First-principles data

crystal; space group; case; functional; remark; result; observed
In3GaN4; P-43m; -; PBE+D3; -; average volume per atom 14.9 Å³ per atom; -
alpha-Si3N4; -; under biaxial strain of +1.2% in the (0001) plane; DFT-PBE; -; average volume per atom 10.9 Å³ per atom; unstrained Si3N4 (P31c): volume 10.49 Å³/atom (diffraction)
In2GaAlSb4; Pm; -0.8% biaxial strain in the (100) plane; DFT-PBEsol; -; "energy relative to the unstrained structure 0.915 meV/atom; mean in-plane stress (negative in compression) -0.569 GPa"; -
B2 TiRu; -; +3% axial strain in the [001] direction; DFT-PBEsol; doubtful; energy relative to the unstrained structure 13.08 meV/atom; -
BaSnS3; P6_3/mmc, #194; -; DFT-PBEsol; -; formation energy from the elements -1.10 eV atom⁻¹; -
Ga2Al2Sb3As; Fmm2, #42; -; PET-OMat-S (machine-learned potential); -; average volume per atom 28.4 Å³ per atom; -
Co2PtPd; Pmmm, #47; under biaxial strain of +0.75% in the (001) plane; EAM (force field); -; mean in-plane stress (negative in compression) 2.305 GPa; -
TiMoAl4; Amm2; -2% biaxial strain in the (010) plane; DFT-PBEsol; -; calculated bandgap energy 0.00 eV; -
HfO2; Pbca, #61; -; MACE-MPA-0 (machine-learned potential); -; average volume per atom 13.3 Å³ per atom; volume 11.04 Å³/atom (diffraction)
NiAs-type NiBi; P6_3/mmc, #194; uniaxial ε_[0001] = +2%, ε⊥ = 0; DFT-PBEsol; without LO-TO splitting; ω_max(Γ) 201 cm⁻¹; -
ordered Cd0.5Zn0.5Te; P-4m2, #115; -; HSE06@PBE; -; calculated minimum direct band gap 1.492 eV; -
ordered GaP0.5As0.5; P3m1, #156; under biaxial strain of -1% in the (10-10) plane; DFT-PBEsol; -; average volume per atom 21.0 Å³ per atom; -